{"formula": "Ga2O3SSr", "sg": "P-31c, #163", "xc": "r2SCANh", "volume [Å³ per atom]": 16.2}
{"formula": "Ba4IrO7", "sg": "C2, #5", "xc": "r2SCAN meta-GGA", "volume [Å³ per atom]": 17.1}
{"formula": "Sr3Y2Si3", "sg": "P63/mcm", "xc": "r2SCAN meta-GGA", "volume [Å³ per atom]": 29.5}
{"formula": "Ba2S5Y2", "sg": "P21/m, #11", "xc": "HSE06 hybrid DFT", "volume [Å³ per atom]": 27.2}
{"formula": "LaMnNi2", "sg": "P-4m2, #115", "xc": "r2SCAN meta-GGA", "volume [Å³ per atom]": 17.8}
{"formula": "CoMo2Nb2S8", "sg": "Imm2, #44", "xc": "r2SCAN+rVV10", "volume [Å³ per atom]": 18.2}
{"formula": "MgO4SnZr", "sg": "P21/c, #14", "xc": "r2SCAN+rVV10", "volume [Å³ per atom]": 13.8}
{"formula": "Ag5Ba2O6", "sg": "P4/mmm, #123", "xc": "r2SCAN meta-GGA", "volume [Å³ per atom]": 16.1}
{"formula": "Mo4Si", "sg": "Pccm", "xc": "r2SCAN meta-GGA", "volume [Å³ per atom]": 14.8}
{"formula": "As2SSeTe", "sg": "Cc, #9", "xc": "r2SCAN+rVV10", "volume [Å³ per atom]": 29.4}
{"formula": "AgBr2Cs", "sg": "Cmcm, #63", "xc": "r2SCAN meta-GGA", "volume [Å³ per atom]": 34.4, "experiment": "volume 33.86 Å³/atom (diffraction)"}
{"formula": "AlAsO4Sn", "sg": "Pmc21, #26", "xc": "r2SCAN+rVV10", "volume [Å³ per atom]": 13.1}
{"formula": "Cu6Mn5O4Ti13", "sg": "R-3m, #166", "xc": "r2SCAN meta-GGA", "volume [Å³ per atom]": 13.0}
{"formula": "MgNpO6Ru", "sg": "P-1, #2", "xc": "r2SCAN meta-GGA", "volume [Å³ per atom]": 11.7}
{"formula": "BaN18Ti18", "sg": "P4/mmm, #123", "xc": "r2SCAN meta-GGA", "volume [Å³ per atom]": 11.0}
{"formula": "Ga2Sr2Te5", "sg": "Pbca, #61", "xc": "r2SCAN meta-GGA", "volume [Å³ per atom]": 33.7}
{"formula": "FeIn2Si", "sg": "P21/m, #11", "case": "no spin", "xc": "r2SCAN meta-GGA", "volume [Å³ per atom]": 18.5}
{"formula": "YTaN", "sg": "P4/nmm", "xc": "r2SCAN meta-GGA", "volume [Å³ per atom]": 16.3}
{"formula": "cubic zirconium oxide", "sg": "Fm-3m, #225", "xc": "r2SCAN+rVV10", "volume [Å³ per atom]": 10.9, "experiment": "volume 11.34 Å³/atom (diffraction)"}
{"formula": "N4SiTi2", "sg": "Pm, #6", "xc": "r2SCAN meta-GGA", "volume [Å³ per atom]": 11.0}
{"formula": "Mg4N4Ta", "sg": "P-1, #2", "xc": "r2SCAN meta-GGA", "volume [Å³ per atom]": 11.7}
{"formula": "Fe2NiSe3", "sg": "P-1, #2", "xc": "r2SCAN+rVV10", "volume [Å³ per atom]": 19.6}
{"formula": "Cu3SnS4", "sg": "Pmn21", "xc": "r2SCAN+rVV10", "volume [Å³ per atom]": 18.9}
{"formula": "MoO2Sc", "sg": "P-1, #2", "xc": "r2SCAN meta-GGA", "volume [Å³ per atom]": 12.4}
{"formula": "Mn4NbZr", "sg": "F-43m, #216", "xc": "DFT (PBEsol)", "volume [Å³ per atom]": 13.3}
{"formula": "Ge3Nb", "sg": "P-1, #2", "xc": "r2SCAN meta-GGA", "volume [Å³ per atom]": 18.1}
{"formula": "CuAl2-type iron digermanide", "xc": "r2SCAN meta-GGA", "volume [Å³ per atom]": 14.3}
{"formula": "GdO", "sg": "P21/m", "xc": "r2SCAN meta-GGA", "volume [Å³ per atom]": 22.1}
{"formula": "Co8CsF8LiMg3O40Si16", "sg": "C2, #5", "xc": "r2SCAN+U+rVV10", "volume [Å³ per atom]": 12.7}
{"formula": "AlBBeO6Zr", "sg": "P-1, #2", "xc": "r2SCAN meta-GGA", "volume [Å³ per atom]": 8.5}
{"formula": "Mn4O5(OH)3", "sg": "P1", "xc": "r2SCAN+U", "volume [Å³ per atom]": 8.5}
{"formula": "As4Te4", "sg": "P-1, #2", "case": "no spin", "xc": "r2SCAN+rVV10", "volume [Å³ per atom]": 30.4}